First-principles data

LAK gives the (11-20) surface of CdHgTe2 [R3m] (9.2 Å film) (remark: doubtful: it includes the strain energy of another functional's geometry) a surface formation energy of 0.20 J/m2.
rev-vdW-DF2 gives 3R-WS₂ [R3m] an atomic volume of 18.0 Å³ per atom. Experiment gives it a volume of 17.74 Å³/atom (diffraction).
LDA gives the (0 0 1) GeSiO₄ surface [P-42₁m] (thickness t = 5.6 Å) an ionisation energy of 8.35 eV.
TPSS predicts that the (11-20) InGaZnO₄ surface [R3m] (thickness t = 8.3 Å) has an ionisation energy of 6.03 eV.
PBE+D3(BJ) predicts that a two-dimensional (2D) nanosheet of TiS₃ [P2₁/m] (number of layers: 2) has an average nearest-neighbor distance of 2.247 angstrom, a thickness d from the bottommost to the topmost atom of 14.30 angstrom and a mean interlayer distance of 8.628 angstrom.
PBEsol predicts that the (10-10) surface of Ti4Al2CN [P-3m1] (7.8 Å film) has a surface formation energy of 2.78 J/m2.
PBEsol gives GaAl2Sb3 [P3m1] a unit-cell edge length a of 4.345 angstrom and a unit-cell parameter c of 10.63 angstrom.
PBE predicts that In2AsSb [P4mm] has an electronic DOS in a window of about ±0.4 eV centered on the Fermi energy of 0.427 states/eV per atom.
PBEsol gives CuBiOTe [P4/nmm] an electronic DOS in a window of about ±0.4 eV centered on the Fermi energy of 0.125 states/eV per atom.
PBE gives the point defect Vac_O⁰ (next to 2 Hf and 1 Sn) in HfSnO₄ [Pmn2₁] (24-atom simulation cell) a mean outward displacement of first-shell atoms from the defect site of -0.054 angstrom and a maximum host-atom displacement of 0.323 angstrom.
r2SCAN gives a neutral Cu vacancy in RuCu2Al6 [P-3m1] (36-atom cell) an electronic DOS in a window of about ±0.4 eV centered on the Fermi energy of 0.344 states/eV per atom.
PBE gives SnHf₃O₈ [Immm] a reciprocal of the direction-averaged inverse hole effective mass of 1.989 mₑ.
PET-OMAD-S+D3(BJ) (machine-learned potential) gives In₃Se₂S [Cm] a K0 of 35 GPa.
PBE gives the (11-20) surface of InTiAs2 [P3m1] (8.4 Å film) a surface formation energy of 0.22 J/m2.
PBEsol predicts that the (0 1 0) TiCoSi surface [Pnma] (thickness t = 7.3 Å) has a surface formation energy of 2.90 J/m2.
LDA predicts that the (10-10) PbSnS₂ surface [R-3m] (thickness t = 8.3 Å) has an electron affinity (EA) of 4.42 eV.
PBEsol predicts that ZrTi2Si3O12 [P1] (remark: doubtful) has a CBM effective mass of 6.67 mₑ.
r2SCAN predicts that C substituting for N (next to 2 Hf and 4 Ti) in HfTi4N5 [C2/m] (1 in 15) has an electronic DOS in a window of about ±0.4 eV centered on the Fermi energy of 0.387 states/eV per atom.
PBEsol gives the (11-20) Ga₅PAs₂Sb₂ surface [R3m] (thickness t = 4.1 Å) a surface formation energy of 0.48 J/m2.
SCAN gives dhcp Al [P6₃/mmc] an electronic DOS in a window of about ±0.2 eV centered on the Fermi energy of 0.389 states/eV per atom and a mean magnitude of the group velocity on the Fermi surface of 13.20 10⁵ m/s.
PBE predicts that K3SO2 [P3] has a reciprocal of the direction-averaged inverse hole effective mass of 3.045 mₑ and a frequency of the highest optical mode at Γ in the computed cell of 749.3 cm⁻¹.
PBEsol predicts that a (0 0 1)-oriented surface of periclase (MgO) (thickness t = 12.6 Å) has an electron affinity (EA) of 1.55 eV. Experiment gives MgO (rocksalt, Fm-3m) an electron affinity of 0.85 eV (300 K).
PBEsol predicts that the point defect Vac_Br⁰ in rock-salt AgBr [Fm-3m] (Ag-rich limit, 32-atom supercell) has a defect formation enthalpy ΔHf of 0.70 eV.
PBEsol predicts that Ta substituting for Mo (next to 6 Mo and 2 Ti) in Ti2Mo5 [Fmmm] (10% Ta) has an electronic DOS in a window of about ±0.4 eV centered on the Fermi energy of 0.898 states/eV per atom.
PBEsol predicts that the (11-20) Tl₃AsSe₃ surface [R3m] (thickness t = 4.9 Å) has an average nearest-neighbor distance of 2.655 angstrom, a vertical distance between the film's topmost and bottommost nuclei of 5.068 angstrom and a shortest interatomic contact of 2.390 angstrom.
PBEsol predicts that chalcopyrite AgAlSe₂ [I-42d] has an atomic volume of 24.1 Å³ per atom. Measurements on AgAlSe2 (I-42d) find a volume of 23.83 Å³/atom (diffraction).
PBEsol gives the point defect Sb_Cd in cadmium thiogallate (CdGa₂S₄) (1-in-5 replacement) a net μ_spin per cell of 1 μ_B and a largest on-site spin moment of 0.222 μ_B.
SCAN gives the point defect Hᵢ⁰ in LaYH₂O₄ [Pm] (relative to the pure elements, supercell of 32 atoms) (remark: doubtful: it includes the strain energy of another functional's geometry) a defect formation enthalpy ΔHf of 2.29 eV.
r2SCAN gives 4H-ZnSe a formation enthalpy of -0.84 eV atom⁻¹. In the lab, ZnSe (F-43m) shows a formation enthalpy of -163.18 kJ/mol.
WC predicts that NiPtF6 [R-3] has a largest on-site spin moment of 1.578 μ_B.
PBE predicts that Al₅Ga₇C₃ [P1] has an atomic volume of 19.8 Å³ per atom.
rev-vdW-DF2 gives PtPdSe₂S₂ [P-1] a unit-cell edge length a of 5.600 angstrom, a lattice parameter b of 5.706 angstrom and a unit-cell parameter c of 7.939 angstrom.